- InGa2Si (Pmmm), on the lattice of InGa2Al: r²SCAN calculated bandgap energy 0.00 eV
- ferroelectric lithium niobate, -1% (0001) biaxial strain: LC-ωPBE calculated bandgap energy 10.51 eV; vs observed: unstrained LiNbO3 (R3c): band gap = 3.88 eV (UV absorption edge)
- Ba6Bi2SbBr3 (C2/m): r²SCAN calculated bandgap energy 1.16 eV
- LaSc2InN (P4/mmm): PBEsol calculated bandgap energy 0.00 eV